{"compound": "KInCl₃", "space_group": "#148", "method": "HSE06", "calculated largest energy gap near the Fermi level [eV]": 3.317, "calculated energy separation between the highest filled and lowest empty states [eV]": 3.317}
{"compound": "Ca₃TaN₃", "space_group": "#63", "method": "HSE06", "calculated largest energy gap near the Fermi level [eV]": 1.244, "calculated energy separation between the highest filled and lowest empty states [eV]": 1.244}
{"compound": "Al₆P₅Sb", "space_group": "#156", "system": "Se substitutional on P (Se_P) (site 5 of 5), 1 in every 15 substituted", "method": "r2SCAN", "calculated largest energy gap near the Fermi level [eV]": 0.255, "calculated energy separation between the highest filled and lowest empty states [eV]": 0.000}
{"compound": "cubic perovskite barium metastannate", "system": "Si substitutional on Sn (Si_Sn), 25% Si-doped", "method": "PBEsol", "calculated largest energy gap near the Fermi level [eV]": 0.640, "calculated energy separation between the highest filled and lowest empty states [eV]": 0.640, "expt.": "undoped BaSnO3 (cubic perovskite, Pm-3m): band gap 2.95 eV (single crystal, optical transmission)"}
{"compound": "Mg₂ZnAs₂", "space_group": "#156", "system": "In substitutional on Zn (In_Zn), 1 in every 6 substituted", "method": "BLYP", "calculated largest energy gap near the Fermi level [eV]": 0.455, "calculated energy separation between the highest filled and lowest empty states [eV]": 0.000}
{"compound": "yttrium oxyorthogermanate", "space_group": "#15", "system": "Se substitutional on Ge (Se_Ge), 1 in every 4 substituted", "method": "r2SCAN", "calculated largest energy gap near the Fermi level [eV]": 3.964, "calculated energy separation between the highest filled and lowest empty states [eV]": 3.964}
{"compound": "In₄GaAl₂N₇", "space_group": "#8", "system": "Hg substitutional on In (Hg_In) (site 1 of 4), 1 in every 8 substituted", "method": "HSE06", "remark": "doubtful", "calculated largest energy gap near the Fermi level [eV]": 0.494, "net spin magnetization integrated over the cell [μ_B]": 0.000, "largest single-site spin moment (m_max) [μ_B]": 0.213}
{"compound": "Ag2ZnSiTe4", "space_group": "I-4", "system": "Ga substituting for Si, 1 in 5", "method": "HSE06", "calculated largest energy gap near the Fermi level [eV]": 1.473, "calculated energy separation between the highest filled and lowest empty states [eV]": 0.000}
{"compound": "RbVOBr₄", "space_group": "#5", "system": "neutral native O interstitial (Oᵢ), supercell size: 28 atoms", "method": "TPSSh", "calculated largest energy gap near the Fermi level [eV]": 1.391, "calculated energy separation between the highest filled and lowest empty states [eV]": 1.391}
{"compound": "Pb₂SnSeTe₂", "space_group": "#1", "system": "neutral Se monovacancy (V_Se) (next to 3 Pb and 3 Sn), supercell size: 24 atoms", "method": "HSE06", "calculated largest energy gap near the Fermi level [eV]": 0.265, "calculated energy separation between the highest filled and lowest empty states [eV]": 0.265}
{"compound": "calcium hexafluoroplatinate(IV)", "space_group": "#148", "system": "Lu substitutional on Ca (Lu_Ca), 1 in every 4 substituted", "method": "r2SCAN+D3(BJ)-ATM", "calculated largest energy gap near the Fermi level [eV]": 2.017, "calculated energy separation between the highest filled and lowest empty states [eV]": 0.000}
{"compound": "ZnO", "space_group": "F-43m", "system": "Pb substituting for Zn, 3.7% Pb", "method": "DD-PBE0", "calculated largest energy gap near the Fermi level [eV]": 2.050, "calculated energy separation between the highest filled and lowest empty states [eV]": 2.050, "expt.": "undoped ZnO (zinc blende, F-43m): band gap 3.27 eV"}
{"compound": "LaScBi₂O₆", "space_group": "#146", "system": "Cd substitutional on Bi (Cd_Bi) (site 2 of 2), 1 in every 6 substituted", "method": "HSE06", "calculated largest energy gap near the Fermi level [eV]": 2.383, "calculated energy separation between the highest filled and lowest empty states [eV]": 0.950, "net spin magnetization integrated over the cell [μ_B]": 1, "largest single-site spin moment (m_max) [μ_B]": 0.176}
{"compound": "MgNbOsGa", "space_group": "F-43m", "method": "DD-RSH-CAM", "calculated largest energy gap near the Fermi level [eV]": 0.727, "calculated energy separation between the highest filled and lowest empty states [eV]": 0.727}
{"compound": "ferroelectric LiTaO3", "space_group": "R3c", "method": "HSE06", "calculated largest energy gap near the Fermi level [eV]": 5.247, "calculated energy separation between the highest filled and lowest empty states [eV]": 5.247, "expt.": "band gap 4.7 eV"}
{"compound": "Ga₄P₃As", "space_group": "#6", "system": "Al substitutional on Ga (Al_Ga) (site 1 of 4), 1 in every 16 substituted", "method": "HSE12", "calculated largest energy gap near the Fermi level [eV]": 1.400, "calculated energy separation between the highest filled and lowest empty states [eV]": 1.400, "expt.": "GaP0.75As0.25 (alloy, F-43m): band gap 2.12 eV (300 K, indirect, single-crystal epitaxial film, optical measurement)"}
{"compound": "In₃Ga₂AlSb₆", "space_group": "#6", "method": "HSEsol", "calculated largest energy gap near the Fermi level [eV]": 0.733, "calculated energy separation between the highest filled and lowest empty states [eV]": 0.733}
{"compound": "MgZn₂O₃", "space_group": "#6", "method": "HSE06", "calculated largest energy gap near the Fermi level [eV]": 3.114, "calculated energy separation between the highest filled and lowest empty states [eV]": 3.114, "expt.": "MgZn2O3 (alloy, P63mc): band gap 3.99 eV (film, optical transmission)"}
{"compound": "monoclinic lanthanum orthovanadate", "system": "As substitutional on O (As_O) (site 1 of 4), 1 in every 16 substituted", "method": "PBEsol", "remark": "doubtful", "calculated largest energy gap near the Fermi level [eV]": 1.014, "expt.": "undoped LaVO4 (monoclinic monazite, P21/c): band gap 3.5 eV (powder)"}
{"compound": "TaNbO₅", "space_group": "#10", "method": "HSE12s", "calculated largest energy gap near the Fermi level [eV]": 3.462, "calculated energy separation between the highest filled and lowest empty states [eV]": 3.462}
{"compound": "In5Ga2P7", "space_group": "P1", "system": "Sn substituting for In (site 3 of 5), 1 in 10", "method": "PBEsol+D3(BJ)", "calculated largest energy gap near the Fermi level [eV]": 0.561, "calculated energy separation between the highest filled and lowest empty states [eV]": 0.000}
{"compound": "Pb₄Cd₃SnSe₈", "space_group": "#6", "system": "neutral interstitial Li (Liᵢ), supercell size: 32 atoms", "method": "HSE06", "calculated largest energy gap near the Fermi level [eV]": 0.703, "calculated energy separation between the highest filled and lowest empty states [eV]": 0.000}
{"compound": "Ca₅P₃H", "space_group": "#193", "method": "evGW@r2SCAN", "calculated largest energy gap near the Fermi level [eV]": 1.865, "calculated energy separation between the highest filled and lowest empty states [eV]": 1.865}
{"compound": "ScInF₄", "space_group": "#2", "method": "r2SCANh", "calculated largest energy gap near the Fermi level [eV]": 3.741, "calculated energy separation between the highest filled and lowest empty states [eV]": 3.741}
{"compound": "alpha-TeO2", "space_group": "P41212", "system": "Zr substituting for Te, 1 in 8", "method": "B3LYP", "calculated largest energy gap near the Fermi level [eV]": 4.363, "calculated energy separation between the highest filled and lowest empty states [eV]": 4.363, "expt.": "undoped TeO2 (P41212): optical gap 3.5 eV"}
{"compound": "InGa₄Te₇", "space_group": "#31", "method": "SCAN", "calculated largest energy gap near the Fermi level [eV]": 1.160}
{"compound": "NbSn₃S₈", "system": "Sb substitutional on Nb (Sb_Nb) in a sheet, 1 in every 4 substituted", "method": "PBEsol", "calculated largest energy gap near the Fermi level [eV]": 0.410, "calculated energy separation between the highest filled and lowest empty states [eV]": 0.277}
{"compound": "Bi2Ge3O9", "space_group": "P63/m", "system": "Se substituting for O (next to 1 Ge), 1 in 18", "method": "HSE06", "calculated largest energy gap near the Fermi level [eV]": 4.056, "calculated energy separation between the highest filled and lowest empty states [eV]": 4.056}
{"compound": "In₂AlF₅", "space_group": "#15", "system": "Tl substitutional on In (Tl_In), 1 in every 8 substituted", "method": "rVV10", "remark": "doubtful: the cells may differ in a second way, such as a distortion that only some of them made, so their differences needn't come from the stated change", "calculated largest energy gap near the Fermi level [eV]": 2.225, "calculated energy separation between the highest filled and lowest empty states [eV]": 2.225}
{"compound": "CsVN2", "space_group": "Fd-3m", "method": "PBEsol+U", "calculated largest energy gap near the Fermi level [eV]": 0.822, "calculated energy separation between the highest filled and lowest empty states [eV]": 0.822}
{"compound": "PbBrI", "space_group": "#62", "system": "Sb substitutional on Pb (Sb_Pb), 1 in every 8 substituted", "method": "PBEsol", "calculated largest energy gap near the Fermi level [eV]": 1.609, "calculated energy separation between the highest filled and lowest empty states [eV]": 0.301}
{"compound": "dimagnesium silicate", "space_group": "#36", "system": "Pt substitutional on Si (Pt_Si), 1 in every 10 substituted", "method": "PBEsol", "calculated largest energy gap near the Fermi level [eV]": 2.384, "calculated energy separation between the highest filled and lowest empty states [eV]": 2.384, "expt.": "undoped Mg2SiO4 (forsterite, Pnma): band gap 8.7 eV (300 K, normal-incidence specular reflectance)"}